Calculated properties

Formula; Space group; Case; Functional; Remark; Result; experimental value
InScO3; R3c; at 15 GPa; PBEsol; -; theoretical band gap 3.21 eV; -
diindium pentatelluride (In2Te5); I4/m; +0.75% uniaxial strain along [001]; PBEsol; -; lowest optical phonon at the zone centre (negative if imaginary) 39.41 cm⁻¹; -
HfSTe; P3m1; +2% uniaxial strain along [11-20]; LDA; -; theoretical band gap 0.00 eV; -
PbSi3C3Sn; P3m1; +1.6% biaxial strain in the (0001) plane, other dimensions held; r²SCAN; doubtful: the k-mesh, or the interpolation on it, may be too coarse; density of states within about 0.2 eV of the Fermi level 0.191 states/eV per atom; -
ZnSiO3; Cm; -; rigid-ion Morse (force field); -; volume 10.0 Å³ per atom; ZnSiO3 (C2/c): volume = 11.05 Å³/atom (diffraction)
tellurium tetrafluoride (TeF4); P212121; +3% shear strain between [001] and [010]; PBE+D3(BJ); -; "hole mass (harmonic mean over directions) 0.695 m_e; energy relative to the unstrained cell 0.800 meV/atom; shear stress 0.526 GPa"; -
4H-germanium; -; -; r²SCAN+rVV10; -; volume 22.6 Å³ per atom; Ge (Fd-3m): volume = 22.64 Å³/atom (298 K, diffraction)
In2NSe; R-3m; -; PET-OMat-S (machine-learned potential); -; "shear modulus (Hill average) 37.68 GPa; Young's modulus (Hill average) 98.74 GPa; elastic constant C11 134.5 GPa; elastic constant C12 66.18 GPa; elastic constant C13 54.66 GPa; elastic constant C33 160.7 GPa"; -
GeSi7; P-43m; -0.75% biaxial strain in the (001) plane; PBE; -; volume 20.6 Å³ per atom; -
Al2NP; P3m1; -1% biaxial strain in the (0001) plane; PBEsol; -; lowest optical phonon at the zone centre (negative if imaginary) 141.4 cm⁻¹; -
NiCu; P-6m2; -3% biaxial strain in the (0001) plane; MEAM (force field); -; volume 10.8 Å³ per atom; -
BiSb3Se3Te3; -; sheet; WC; -; electron affinity 4.74 eV; -